DFT results

Q: What does r²SCAN give for IrSn4 (Ccce)?
A: The volume is 23.2 Å³ per atom.
Experiment gives IrSn4 (I41/acd) a volume of 22.66 Å³/atom (diffraction).

Q: What does GGA-PBE give for tetragonal ordered Hf0.5Ti0.5O2 (P-4m2)?
A: The volume is 10.7 Å³ per atom.

Task: estimate the MACE-MPA-0 (machine-learned potential) result for rhombohedral ordered Cd0.5Zn0.5Te (R3m).
Answer: volume 33.2 Å³ per atom

Q: What does rev-vdW-DF2 give for CaHfAs2 (R-3m) (-1% biaxial strain in the (0001) plane)?
A: The volume is 22.5 Å³ per atom.

Task: estimate the GGA-PBE result for trigonal Cu3Bi2PS6 (P-3m1).
Answer: volume 18.5 Å³ per atom

Task: estimate the rigid-ion Morse (force field) result for trigonal Mg5ZnO6 (P31m) (+1% biaxial strain in the (10-10) plane).
Answer: volume 12.1 Å³ per atom

Task: estimate the DFT-LDA result for Ni3B (Pnma).
Answer: volume 8.9 Å³ per atom
Experimentally, it has a volume of 9.48 Å³/atom (293 K, diffraction).

Q: What does PET-OMat-S (machine-learned potential) give for cubic Li3As (Fm-3m)?
A: The volume is 14.3 Å³ per atom.
Experiment gives Li3As (P63/mmc) a volume of 16.27 Å³/atom (diffraction).

Task: estimate the GGA-PBE result for hexagonal Tb2Co12P7 (P-6).
Answer: volume 12.0 Å³ per atom

Q: What does PET-OMat-S (machine-learned potential) give for tetragonal Sr2ZrTiO6 (I4/m) (+3% biaxial strain in the (110) plane)?
A: The volume is 13.8 Å³ per atom.

Task: estimate the GGA-PBEsol result for tetragonal Ba2Fe2OS2F2 (I4/mmm) (-3.6% uniaxial strain along [001]).
Answer: volume 17.0 Å³ per atom
As measured, unstrained Ba2Fe2OS2F2 (I4/mmm) has a volume of 18.03 Å³/atom (diffraction).

Q: What does DFT-LDA give for trigonal Sn3Ge2Si (P3m1)?
A: The volume is 26.8 Å³ per atom.

Task: estimate the GGA-PBE result for zircon-type LuPO4 (I41/amd).
Answer: volume 11.8 Å³ per atom
In experiments on LuPO4 (I41/amd), the volume is 11.44 Å³/atom (298 K, diffraction).

Q: What does GGA-PBE give for SnC (P63mc)?
A: The volume is 16.4 Å³ per atom.

Q: What does PET-MAD-S 1.6 (machine-learned potential) give for AuCu3-type ScIn3 (-1% biaxial strain in the (001) plane)?
A: The volume is 22.4 Å³ per atom.
In experiments on unstrained ScIn3 (Pm-3m), the volume is 22.18 Å³/atom (diffraction).

Task: estimate the r²SCAN result for tetragonal LaPd2Ge2 (I4/mmm) (-3% uniaxial strain along [001]).
Answer: volume 19.3 Å³ per atom